First-principles data

Calculations on Cl$_\text{O}$ (3-fold site) in OsCsNO$_{3}$ (space group Pnma, no. 62) (substituted fraction x = 1/12) with r2SCAN yield a cell parameter a of 8.640 Å, a b lattice parameter of 7.153 Å, a cell parameter along the c axis of 8.352 Å, an average distance from the impurity site to its closest neighbour of 2.248 Å and a ΔV$_{atom}$/V$_{atom}$ of 4.148 %.
With HSE06, we obtain for the (100) surface of PbHg4Se5 (space group Imm2) (4.4 Å film) a surface energy of 0.11 J/m^2.
With r2SCAN, we obtain for AgBC$_{4}$N$_{4}$ (silver tetracyanoborate) (space group P$\bar{4}$3m, no. 215) (remark: doubtful: two programs disagree under PBEsol) a polycrystalline transverse sound velocity of 1.147 km/s and a Debye temperature derived from elastic moduli of 146.4 K.
Calculations on Ca$_\text{Na}$ (site 2 of 2) in Sn$_{2}$Na$_{3}$F$_{6}$Cl (space group R$\bar{3}$c, no. 167) (substituted fraction x = 1/6) with HSE06 (remark: doubtful: it includes the strain energy of another functional's geometry) yield a substitutional energy of -1.08 eV.
Calculations on phi-In$_{2}$Ag with HSE06 (remark: doubtful) yield a density of states within about 0.4 eV of the Fermi energy of 0.319 states/eV per atom.
Calculations on the (100) surface of TaNb6Mo2 (space group C2/m) (19.5 Å film) with r2SCAN yield a work function φ of 3.78 eV.
Calculations on C$_\text{i}^{0}$ in Al$_{12}$Ru (space group Im$\bar{3}$, no. 204) (supercell of 26 atoms) with HSE06 yield a density of states within about 0.4 eV of the Fermi energy of 0.261 states/eV per atom.
With HISS, we obtain for a (010)-oriented Cu$_{3}$Co surface (space group C2/m, no. 12) (6.1 Å slab) a density of states within about 0.2 eV of the Fermi energy of 0.235 states/eV per atom, a spin polarization near the Fermi level of -3.18 % and a maximum site-projected spin moment of 2.010 μB.
With r2SCAN, we obtain for the (10-10) surface of CoAlF6 (space group R-3) (4.3 Å film) a magnetic moment per atom of 0.50 μB/atom.
Calculations on Fe substituting for Ag in Ag2CdGeS4 (space group Pmn21) (1 in 8) with HSE06 (remark: doubtful: it includes the strain energy of another functional's geometry) yield a substitutional energy of 0.14 eV.
With HSE06, we obtain for ordered Zr$_{0.75}$Ti$_{0.25}$As (space group P3m1, no. 156) a calculated E$_{gap}$ of 0.00 eV.
With HISS, we obtain for NiWO4 (space group P2/c) (remark: not the ground state) a calculated largest gap near E$_{F}$ of 4.552 eV, a calculated E$_{LUMO}$ − E$_{HOMO}$ of 4.552 eV and a maximum site-projected spin moment of 1.782 μB. In the lab, NiWO4 (P2/c) shows a band gap of 3.0 eV (monoclinic wolframite, powder, 300 K, optical absorption) and an ordered moment of 2.25 μB (single crystal, for Ni, single-crystal neutron diffraction).